Simulation summary

Within HSE, chalcopyrite copper gallium telluride is found to have a theoretical least direct gap of 1.39 eV. As measured, it has a band gap of 1.23 eV (chalcopyrite).

KCuSe in P6$_3$/mmc was studied in r²SCAN, where its density equals 4.18 g/cm³ and its cohesive energy equals 3.23 eV/atom.

The (10$\bar{1}$0) face of Ba$_3$Ir$_2$Ga in P$\bar{3}$1m was studied in r²SCAN, where its surface energy equals 0.6 J/m2.

Within r2SCAN+U, Ba2CoWO6 in Fm-3m is found to have a volume of 13 Å³/atom. As measured, Ba2CoWO6 (Fm-3m) has a volume of 13.30 Å³/atom (diffraction).

Within HSE, Mo3Se2Br2 in P-1 is found to have a theoretical least direct gap of 2.12 eV.

Within r2SCAN, In solute in (001)-oriented Si (−1.5% strain) in contact with As at Δμ = −0.12 eV is found to have a surface energy of 0.493 J/m², a clearing potential of -0.991 eV, a mean surface stress of 1.84 N/m, a distance to a phase boundary of 0.87 eV and a segregation energy of -1.05 eV.

Within r²SCAN, ThAsSe in P4/nmm is found to have a volume of 24 Å³/atom.

Within a learned potential, harmonic, on a structure that the potential relaxed and DFT didn't, NaBa$_3$SbO$_6$ in R$\bar{3}$c is found to have a lowest optical phonon at Γ (negative if imaginary) by a learned potential of 84 cm⁻¹, a highest phonon at Γ without the LO shift by a learned potential of 623 cm⁻¹, a lowest phonon among the waves that double the cell (negative if imaginary) by a learned potential of 62 cm⁻¹, a most imaginary phonon (negative, or 0 if there is none) by a learned potential of 0 cm⁻¹, a top of the phonon spectrum by a learned potential of 635 cm⁻¹ and a mean phonon frequency by a learned potential of 278 cm⁻¹.

Within r²SCAN, Zr$_4$Al$_3$ in P6/mmm is found to have a formation energy of -0.5 eV/atom.

Within GGA-PBE, V$_7$Pt in Pm$\bar{3}$ is found to have a net magnetic moment of 0.0 μB/atom.

The (101) face of LaIr$_2$Sn$_2$ in P4/nmm was studied in learned potential, on a structure that it relaxed and DFT didn't, where its adsorption energy of C by a learned potential, which relaxed the structure equals 2.23 eV, its adsorption energy of CH3 by a learned potential, which relaxed the structure equals 0.63 eV and its adsorption energy of C less that of CH3 by a learned potential, which relaxed the structure equals 1.59 eV.

ZrVP in Pnma was studied in r²SCAN, where its net magnetic moment equals 0.0 μB/atom.

Rb3WO4F in I4/mcm was studied in r²SCAN, where its net magnetic moment equals 0.0 μB/atom.

PrPdCu$_4$ in F$\bar{4}$3m was studied in r²SCAN, where its density equals 9.19 g/cm³, its energy above competing phases equals 37 meV/atom and its states at Fermi level equals 0.62 per eV per atom.

Within r2SCAN+rVV10, the (105) face of BaZnBiSb in I4/mmm is found to have a surface energy of 0.6 J/m2.

Within r²SCAN, CsNiGe in Pnma is found to have a net magnetic moment of 0.0 μB/atom.